| formula | symmetry | system | theory | remark | average volume per atom [Å^3/atom] | lab value |
|---|---|---|---|---|---|---|
| TaNi2 | I4/mmm | - | EAM (force field) | doubtful: it relaxed to a cell whose proportions differ from the given one's by over 8% | 13 | volume = 13.23 Å³/atom (diffraction) |
| ordered Ta0.5Nb0.5Co2 | F-43m, cubic | 1:1 superlattice | SevenNet-0 (machine-learned potential) | - | 13 | - |